DFT results

| formula | space group | case | theory | remark | εs | lab value |
|---|---|---|---|---|---|---|
| 2H-CuAlO2 | P63/mmc | -2.4% biaxial strain in the (11-20) plane | r2SCAN+D3(BJ)-ATM | - | 8.9 | unstrained CuAlO2 (R-3m): static permittivity = 9.3 (single crystal, in the basal plane, infrared reflectance and fringe fit) |
| trigonal RbPbIrH6 (rubidium lead iridium hydride) | P3m1 | - | DFT (LDA) | - | 24.3 | - |
| KBO2 | C2/m | - | DFT (PBEsol) | - | 8.1 | - |
| Li3NbS3Te | R3m | -1% biaxial strain in the (0001) plane | DFT (PBEsol) | - | 4.5 | - |
| rhombohedral Sc3GaAlN5 (scandium gallium aluminum nitride) | R3m | -3% uniaxial strain parallel to [0001] | DFT (PBEsol) | - | 11.9 | - |
| orthorhombic K2MgH3F | Immm | external pressure of 3 GPa | DFT (r2SCAN) | - | 6.1 | - |
| monoclinic Al2SSe2 | Cc | -1% biaxial strain parallel to (010) | DFT (PBEsol) | - | 9.7 | - |
| MgIn2S4 | P-42m | - | r2SCAN+D3(BJ) | - | 8.3 | - |
| rhombohedral InGa5P6 (indium gallium phosphide) | R3 | - | DFT (PBEsol) | doubtful | 12.6 | - |
| cubic LiHfPdAl intermetallic | F-43m | - | DFT (PBEsol) | - | 27.4 | - |
| rhombohedral LuCdPO | R-3m | - | DFT (r2SCAN) | doubtful | 19.3 | - |
| hexagonal NaAlAsH | P63mc | external pressure of 12 GPa | DFT (PBEsol) | - | 9.6 | - |
| monoclinic Ir2SbAsSe2 | P21 | -1.5% uniaxial strain parallel to [001] | DFT (PBEsol) | - | 23.1 | - |
| rhombohedral Sr2BiSbO6 | R-3 | external pressure of 2 GPa | DFT (PBEsol) | - | 29.0 | - |
| trigonal SrZn2F6 (strontium zinc fluoride) | P-31m | - | DFT (PBEsol) | - | 7.9 | - |
| MgZnGeS4 | I-4 | -2.4% uniaxial strain along [110] | DFT (PBEsol) | - | 8.7 | - |
| hexagonal FrScS2 (francium scandium sulfide) | P63/mmc | cell parameters taken from FrScSe2 | DFT (PBEsol) | - | 23.1 | - |
| rhombohedral zinc hexafluorostannate (ZnSnF6) | R-3 | -1.5% biaxial strain parallel to (0001) | DFT (r2SCAN) | - | 6.1 | - |
| BeLiVO4 | I-4 | +0.75% biaxial strain in the (100) plane | DFT (r2SCAN) | - | 7.4 | - |
| BaMg3Se4 | P63/mmc | - | DFT (PBEsol) | - | 17.9 | - |
| AlGa3TiO8 | Cm | at 10 GPa | DFT (PBEsol) | - | 31.5 | - |
| MgZn4Se5 | I-4m2 | -4.5% biaxial strain in the (001) plane | DFT (r2SCAN) | - | 8.6 | - |
| Cs2NaLuF6 | Fm-3m | - | DFT (r2SCAN) | - | 7.3 | - |
| hexagonal BaHSI | P63mc | - | DFT (PBEsol) | - | 6.9 | - |